compound & space group & functional & volume [Å³/atom] & lab value \\
\hline
RbNaOsCl₆ & C2 & r2SCAN+rVV10 & 29.7 & - \\
Zr2PtGe2 & C2/m & r²SCAN & 18.1 & - \\
Mn4PdS8 & C2/m & r²SCAN & 17.9 & - \\
Li₂ThI₆ & P3̄1c & r2SCAN+rVV10 & 37.0 & - \\
Cs$_2$ZnSnCl$_6$ & Fm$\bar{3}$m & r2SCAN+rVV10 & 28.7 & - \\
CuAu$_4$Ga & Cmmm & r²SCAN & 16.1 & - \\
Sr3Au2Zn2P4 & P-3m1 & r²SCAN & 22.2 & - \\
La$_6$GeSe$_4$ & Cmcm & r2SCAN+rVV10 & 29.6 & - \\
MnFe$_4$Si$_3$ & Amm2 & r²SCAN & 11.6 & - \\
ScCuSi$_2$ & Cmcm & r²SCAN & 15.4 & - \\
Tl$_3$PuSb$_2$Te$_6$ & C2/m & r2SCAN+rVV10 & 34.2 & - \\
LiZn2V3O8 & C2/c & r2SCAN+U & 10.2 & - \\
SmRu$_2$Ge$_2$ & I4/mmm & r²SCAN & 18.0 & volume = 17.76 Å³/atom (diffraction) \\
Ca$_4$AgZn$_3$ & Pmm2 & r²SCAN & 26.4 & - \\
Sn$_7$F$_{16}$ & C2/c & r2SCAN+rVV10 & 16.5 & - \\
K$_2$Na$_2$IrO$_4$ & P2$_1$/c & r²SCAN & 15.8 & - \\
VCrPt6 & P4/mmm & r²SCAN & 14.8 & - \\
Y4Pd12Cu & Im-3m & r²SCAN & 17.3 & - \\
Sc$_5$Ni$_2$As & I4/mcm & r²SCAN & 18.6 & - \\
Tl₃Ce₂PrS₆ & C2/m & r2SCAN+rVV10 & 28.1 & - \\
TaMnRuSn & F-43m & r²SCAN & 15.2 & - \\
MgNi$_2$P & Cmcm & r²SCAN & 12.8 & - \\
K$_5$ZnO$_2$Te & P4/mmm & r2SCAN+rVV10 & 29.1 & - \\
Ir11Zn6B5 & Pmm2 & r²SCAN & 12.4 & - \\